Calculated properties

| compound | symmetry | system | functional | remark | result | measured |
|---|---|---|---|---|---|---|
| B1 chromium nitride | - | - | LDA | not the ground state; doubtful: it includes the strain energy of another functional's geometry | formation energy -0.63 eV/atom | formation enthalpy = -123.5 kJ/mol (fcc, 298 K) |
| fcc cobalt | - | - | MEAM (force field) | - | K0 195 GPa | bulk modulus = 187 GPa (fcc) |
| VZrS2Se2 | P3m1 | fixed HfZrS2Se2 cell | GGA-PBE | - | calculated band-gap energy 0.00 eV | - |
| WMoS6 | P4/mmm | - | LDA | - | volume 24.6 Å^3/atom | - |
| WMo3S3Te5 | Pm | at 3 GPa | rev-vdW-DF2 | - | largest Te–ligand distance in the first coordination shell 2.730 Å; dilatation ΔV/V -6.130 % | - |
| WReS2Se2 | - | two-dimensional crystal | PET-OMat-S (machine-learned potential) | - | formation energy -0.48 eV/atom | - |
| GeBi2Te4 | R3m | +3% isotropic strain within the (0001) plane | rVV10 | - | volume 35.1 Å^3/atom | unstrained GeBi2Te4 (R-3m): volume = 29.61 Å³/atom (diffraction) |
| Cs4P2S5 | Cm | - | PET-OMat-S (machine-learned potential) | - | K0 14 GPa | - |
| Ti3NiSi4 | Pm | uniaxially strained by -0.75% along [001] | LDA | - | density of states within about 0.2 eV of the Fermi energy 0.477 states/eV per atom; strain energy 0.060 meV per atom; uniaxial stress (tension positive) -0.360 GPa | - |
| GaP | Pa-3 | - | r²SCAN | - | calculated minimum direct energy gap 0.548 eV | GaP (F-43m): smallest direct gap = 2.88 eV (0 K, optical absorption) |
| PZT 50/50 | Pmm2 | - | r²SCAN | doubtful: it includes the strain energy of another functional's geometry | formation energy -2.68 eV/atom | - |
| Ge2As2Te5 | P-3m1 | -1.2% isotropic strain within the (0001) plane | LDA | - | volume 25.6 Å^3/atom | - |